Computed values

Calculations on YSc2N3 in No. 12 ((100) in-plane biaxial strain of +1%) with PBE (remark: doubtful: the gap is so narrow that the bands may be crossed or inverted) yield a calculated min. direct gap of 0.557 eV.

With PBE+D3(BJ), we obtain for VAsCl in Amm2 (-3% biaxial strain in the (100) plane) an a-axis lattice constant of 13.43 Å, a b-axis lattice constant of 3.025 Å, a c of 4.981 Å, a mass density of 5.296 g/cm3, a mean nearest-neighbor separation of 2.457 Å and a min. As–1NN distance of 2.563 Å.

Calculations on BiTaO4 (bismuth tantalate) in No. 65 with PBE yield a volume of 14.5 A^3/atom. In the lab, BiTaO4 (Pnna) shows a volume of 13.72 Å³/atom (diffraction).

With optB88-vdW, we obtain for Al2AsSb in No. 160 (under uniaxial strain of -2% in the [11-20] direction) an E_strained − E_unstrained of 3.135 meV/atom and a uniaxial stress σ (positive in tension) of -1.891 GPa.

With vdW-DF2, we obtain for TiOsP in No. 189 ((10-10) in-plane biaxial strain of -2%) (remark: doubtful: the average over energy may be far from the value at the Fermi level itself, and can even change the other way) an electronic DOS in a window of about ±0.2 eV centered on the Fermi energy of 0.772 states/eV per atom.

With PBE, we obtain for GaAlN2 in No. 160 a Voigt–Reuss–Hill shear modulus of 110.8 GPa, a Young's modulus (Voigt–Reuss–Hill average) of 276.5 GPa, a stiffness matrix element C11 of 366.2 GPa, a stiffness matrix element C12 of 108.0 GPa and a stiffness matrix element C13 of 74.68 GPa.

Calculations on Ba2SnTiO6 in No. 123 (pressure: 6 GPa) with PET-MAD-S 1.6+D3(BJ) (machine-learned potential) yield a volume of 12.9 A^3/atom.

With r2SCAN+SOC, we obtain for Ba2HfPbO6 in No. 123 (under uniaxial strain of +2.4% in the [001] direction) a volume of 15.3 A^3/atom.

Calculations on Zn5S2SeTe2 in No. 22 with MACE-MPA-0 (machine-learned potential) yield a volume of 24.6 A^3/atom.

With rSCAN, we obtain for fluorite-type silica (remark: doubtful: it includes the strain energy of another functional's geometry) an enthalpy of formation of -1.73 eV per atom. In experiments on SiO2 (alpha quartz, P3121), the formation enthalpy is -910.94 kJ/mol.

Calculations on SnF2Br2 in No. 65 ((010) in-plane biaxial strain of +1.2%) with GLLB-SC (remark: doubtful) yield a hole effective mass mh* harmonically averaged over directions of 3.775 m_0.

With PBE, we obtain for AlBN2 in No. 156 a Voigt–Reuss–Hill shear modulus of 136.5 GPa, a Young's modulus (Voigt–Reuss–Hill average) of 344.7 GPa, a stiffness matrix element C11 of 412.9 GPa, a stiffness matrix element C12 of 161.4 GPa and a stiffness matrix element C13 of 106.9 GPa.